DFT results

Calculations on ordered In₀.₈Ga₀.₂P₀.₄Sb₀.₆ (space group C2) with PBEsol yield an electronic density of states near the Fermi level (within about 0.2 eV) of 0.412 states/eV per atom.

With PBEsol, we obtain for Co5Al (space group P-62m) a C13 of 119.4 GPa, a C33 of 391.6 GPa, a C44 of 73.08 GPa, a maximum site-projected spin moment of 1.383 μB, a magneto-crystalline anisotropy energy per atom (positive values indicate an easy axis) of 0.002 meV/atom and a magnetocrystalline anisotropy energy density (positive for an easy axis) of 0.034 MJ/m³.

With PET-OMat-S (machine-learned potential), we obtain for Ag4WO5 (space group I4/m) (+2% biaxial strain in the (001) plane) an average volume per atom of 15.3 A^3/atom.

With PET-OMat-S (machine-learned potential), we obtain for InCsTe (space group Cmcm) (remark: without LO-TO splitting) a top zone-centre optical mode of 142 cm^-1.

With PET-OMAD-S (machine-learned potential), we obtain for WCd6 (space group Fm-3m) a formation enthalpy of 0.26 eV/atom.

With rev-vdW-DF2, we obtain for Mo₃NbSe₇Te (space group P3m1) (+2% (0001) biaxial strain) (remark: doubtful: the average over energy may be far from the value at the Fermi level itself, and can even change the other way) an electronic density of states near the Fermi level (within about 0.4 eV) of 0.266 states/eV per atom.

Calculations on LaMnOTe2 (space group C2/m) with PET-OMat-S (machine-learned potential) (remark: without LO-TO splitting) yield a top zone-centre optical mode of 375 cm^-1.

Calculations on MoBaPO₆ (space group P3̄1c) (with the lattice vectors of BaMoAsO₆) with r2SCAN yield a magnetic moment per atom of 0.11 μ_B/atom.

With r2SCAN, we obtain for GaZnAu₆ (space group P6̄m2) a formation enthalpy of -0.08 eV/atom.

With LDA, we obtain for C₈H₆N₂S₆ (space group P2₁/c) (pressure: 1 GPa) a hole conductivity effective mass (directional harmonic mean) of 0.961 m_0.

With PBEsol, we obtain for ZrW2AlC2 (space group P63/mmc) an average volume per atom of 12.9 A^3/atom.

With r2SCAN-L, we obtain for Ag₂CaSe₄ (space group I4₁/a) (pressure: 1 GPa) an average volume per atom of 24.1 A^3/atom.

Calculations on Cu₂GeAs₂ (space group I4̄2d) with r2SCAN yield an average volume per atom of 18.6 A^3/atom.

With PET-OMAD-S (machine-learned potential), we obtain for Al₂InSc₃N₆ (space group Amm2) ([010] axis strained uniaxially by -2.4%) an energy difference ΔE with respect to the unstrained lattice of 5.850 meV/atom and a uniaxial stress (tension positive) of -7.795 GPa.

Calculations on Cr₂SbTe₆ (space group P3̄1m) with PBEsol yield an a-axis length of 7.004 Å, a lattice parameter c of 5.644 Å, a ρ_calc of 6.865 g/cm³ and an average nearest-neighbor distance of 2.713 Å.

With PBEsol, we obtain for Pd₃Ba₂As₃ (space group Immm) an average volume per atom of 22.0 A^3/atom.

Calculations on triiron silicide (space group Fm3̄m) with PET-OMat-S (machine-learned potential) yield a Voigt–Reuss–Hill shear modulus of 96.93 GPa, a VRH-averaged elastic modulus E of 248.7 GPa, a C11 of 264.4 GPa, a C12 of 154.5 GPa, a C44 of 141.7 GPa and a Poisson's ratio (Voigt–Reuss–Hill average) of 0.283. In experiments on it, the shear modulus is 88 GPa (experimental value quoted from Rausch and Kayser), the Young's modulus is 200 GPa (polycrystal, 293 K, flexural resonance), the C11 is 232 GPa (single crystal, 293 K, ultrasonic), the C12 is 156 GPa (single crystal, 293 K, ultrasonic) and the C44 is 135 GPa (single crystal, 293 K, ultrasonic).

With RPA@r2SCAN, we obtain for ordered In₀.₂₅Ga₀.₇₅N (space group Pmm2) a formation enthalpy of -0.44 eV/atom.

With AM05, we obtain for NiNbGe2 (space group P4/nmm) (no spin) (remark: doubtful: it includes the strain energy of another functional's geometry) an energy with respect to the ferromagnetically initialized state of 3.25 meV per Ni atom.

Calculations on Mo₂La₂C₃ (space group C2/m) with r2SCAN yield a formation enthalpy of -0.33 eV/atom.

Calculations on ordered Cu₂Zn₀.₅Cd₀.₅SnS₄ (space group C2) (ε_biax = +2% in the (001) plane, all other strains zero) with r2SCAN yield an energy difference ΔE with respect to the unstrained lattice of 7.813 meV/atom and an average in-plane stress (σxx + σyy)/2 (tensile > 0) of 3.104 GPa.

Calculations on Cd3BeS2Te2 (space group Pm) with HSE06 yield an average volume per atom of 26.9 A^3/atom.

With RS-DDH, we obtain for Ca5Bi2O2 (space group P4/mmm) a theoretical minimum direct band gap of 1.182 eV and a median ħω of optical transitions of 4.303 eV.

With MACE-MPA-0 (machine-learned potential), we obtain for PdY₂Ge (space group P2₁/m) a formation enthalpy of -0.91 eV/atom.

With HSE06, we obtain for Sn3O4 (space group P21/c) (+1.5% biaxial strain in the (100) plane) a theoretical E_gap of 2.56 eV. In the lab, Sn3O4 (P21/c) shows a band gap of 2.61 eV (nanostructure, diffuse reflectance).

With PET-OMAD-S (machine-learned potential), we obtain for La2RhPt3Ge4 (space group P-4m2) an average volume per atom of 18.8 A^3/atom.

Calculations on Cu₂Pt₃Ti (space group Cmmm) with rev-vdW-DF2 (remark: doubtful: it includes the strain energy of another functional's geometry) yield a formation enthalpy of -0.57 eV/atom.

With PBEsol, we obtain for Sn₂ZnY (space group P4/nmm) a formation enthalpy of -0.53 eV/atom.

Calculations on Ru₂GdGeSi (space group I4mm) with SevenNet-0 (machine-learned potential) yield a C44 of 31.81 GPa, a Poisson's ratio (Voigt–Reuss–Hill average) of 0.353, a polycrystalline longitudinal sound velocity of 4.652 km s⁻¹, a polycrystalline transverse sound velocity of 2.217 km s⁻¹ and a Debye temperature from elastic constants of 284.9 K.

With SevenNet-0 (machine-learned potential), we obtain for Si₂Ge₃C (space group Cm) (remark: doubtful: it relaxed to a cell whose proportions differ from the given one's by over 8%) a formation enthalpy of 0.18 eV/atom.

Calculations on MgSc2SnO6 (space group P-6m2) with r2SCAN yield a me* of 0.71 m_0.

With AM05, we obtain for SnCs₂Cl₂At₂ (space group I4/mmm) a theoretical E_gap of 1.52 eV.